Calculated properties

Crystal & Symmetry & expt. & Theory & Volume [Å³ per atom] \\
\hline
monoclinic HgO$_{3}$Zr & No. 12 & - & r2SCAN+D4 & 16 \\
monoclinic ordered CoAs$_{0.5}$P$_{1.5}$ & No. 4 & - & r2SCAN meta-GGA & 14 \\
hexagonal MoPb$_{2}$Zr$_{6}$ & No. 189 & - & DFT (PBE) & 23 \\
cubic Ba$_{2}$CaO$_{6}$Se & No. 225 & - & r2SCAN meta-GGA & 14 \\
1T-palladium diselenide & No. 164 & PdSe2 (Pbca): volume 21.20 Å³/atom (diffraction) & r2SCAN+rVV10 & 20 \\
β-hafnium nitride bromide & No. 166 & HfNBr (Pmmn): volume 21.12 Å³/atom (diffraction) & rev-vdW-DF2 & 18 \\
rhombohedral AgBiNa$_{2}$ & No. 160 & - & r2SCAN meta-GGA & 26 \\
VCuBe4 & F-43m & - & r2SCAN meta-GGA & 10 \\
LiCuS & Cmme & - & HSE06 hybrid DFT & 17 \\
orthorhombic HSiY & No. 63 & - & r2SCAN meta-GGA & 15 \\
trigonal Be$_{2}$Si$_{2}$Y & No. 164 & - & r2SCAN meta-GGA & 17 \\
orthorhombic BrCl$_{3}$Nb$_{2}$O$_{3}$ & No. 33 & - & r2SCAN meta-GGA & 25 \\
orthorhombic tin monoxide & No. 26 & SnO (P4/nmm): volume 17.48 Å³/atom (diffraction) & optB86b-vdW & 19 \\
InGaS3 & R3m & - & r2SCAN+rVV10 & 22 \\
hexagonal FrHgSb & No. 194 & - & optB86b-vdW & 41 \\
Li2SnBi & P4/mmm & - & r2SCAN+rVV10 & 22 \\
tetragonal Au$_{2}$SbZn$_{2}$ & No. 139 & - & DFT (PBEsol) & 18 \\
defect chalcopyrite Al$_{2}$HgSe$_{4}$ & - & volume 24.99 Å³/atom (diffraction) & r2SCAN+rVV10 & 26 \\
rhombohedral KNi$_{2}$Se$_{3}$ & No. 166 & - & r2SCAN meta-GGA & 23 \\
NaGaTe2 & I-42d & - & r2SCAN+rVV10 & 33 \\
tetragonal LiNa$_{5}$O$_{2}$Se & No. 123 & - & r2SCAN meta-GGA & 19 \\
hexagonal As$_{2}$KPd$_{2}$Y & No. 194 & - & r2SCAN meta-GGA & 23 \\
rhombohedral cesium lead fluoride & - & volume 21.84 Å³/atom (diffraction) & r2SCAN+rVV10 & 21 \\
rhombohedral antimony triiodide & No. 148 & volume 42.20 Å³/atom (diffraction) & r2SCAN+rVV10 & 41 \\
tetragonal CuNaTe$_{2}$ & No. 119 & - & r2SCAN+rVV10 & 26 \\
trigonal LaPt$_{2}$Sb$_{2}$Sr & No. 164 & - & r2SCAN meta-GGA & 26 \\
trigonal CdMg$_{3}$O$_{9}$Ta$_{2}$ & No. 158 & - & r2SCAN meta-GGA & 11 \\
Y3Ru3SiAs2 & P-62m & - & r2SCAN meta-GGA & 18 \\
cubic MnNiO$_{2}$ & No. 227 & - & r2SCAN+U & 10 \\
Be2Al2S5 & C2 & - & DFT (PBEsol) & 18 \\
KNa4Au & P4/mmm & - & r2SCAN meta-GGA & 35 \\
monoclinic AlBr$_{6}$CuHg & No. 5 & - & r2SCAN+D4 & 31 \\